{"formula": "α-germanium selenide", "case": "ultrathin sheet, 4 layers", "xc": "LDA", "EA [eV]": 4.06, "experimental value": "GeSe (Pnma): electron affinity 4.27 eV (ionisation energy less the band gap)"}
{"formula": "cubic diamond (carbon)", "case": "(111) surface plane, 6.2 Å film, hydrogen-capped", "xc": "PBEsol", "EA [eV]": 0.89}
{"formula": "orthorhombic tin monosulfide", "sg": "Pnma, No. 62", "case": "(010) surface plane, 6.0 Å film", "xc": "PBEsol", "EA [eV]": 4.28, "experimental value": "SnS (Pnma): electron affinity 3.65 eV (single crystal, 300 K, XPS and IPES)"}
{"formula": "In₂Sb₄Se₆Te₃", "case": "ultrathin sheet", "xc": "HSE06", "EA [eV]": 5.06}
{"formula": "orthorhombic RbAuS", "sg": "Cmcm, No. 63", "case": "(100) surface plane, 13.2 Å film", "xc": "PW91", "EA [eV]": 2.39}
{"formula": "trigonal CaMg₂Bi₂", "sg": "P3̄m1, No. 164", "case": "(112̄0) surface plane, 4.8 Å film", "xc": "LDA", "EA [eV]": 3.56}
{"formula": "tetradymite-type Sb2SeTe2", "sg": "R-3m", "case": "sheet, 3 layers", "xc": "PBEsol+D3(BJ)", "EA [eV]": 4.43}
{"formula": "monoclinic ordered SnSe₀.₅Te₀.₅", "sg": "C2/m, No. 12", "case": "(100) surface plane, 14.2 Å film", "xc": "HSE06", "remark": "doubtful: the step to a band edge, which was taken from another method's bands, may not hold here", "EA [eV]": 4.06}
{"formula": "ordered MoS₁.₅Te₀.₅", "case": "ultrathin sheet", "xc": "LAK", "EA [eV]": 4.00}
{"formula": "orthorhombic ordered Ga₀.₅Al₀.₅N", "sg": "Pmc2₁, No. 26", "case": "(010) surface plane, 5.4 Å film", "xc": "PBE", "EA [eV]": 3.41}
{"formula": "hexagonal ordered In₀.₅Ga₀.₅Se", "sg": "P6₃mc, No. 186", "case": "ultrathin sheet, 2 layers", "xc": "HSE06@PBE", "remark": "doubtful", "EA [eV]": 4.43}
{"formula": "trigonal RbLi₂H₃", "sg": "P3̄m1, No. 164", "case": "(112̄0) surface plane, 6.7 Å film", "xc": "PBE", "remark": "doubtful: the cells may differ in a second way, such as a distortion that only some of them made, so their differences needn't come from the stated change", "EA [eV]": 0.85}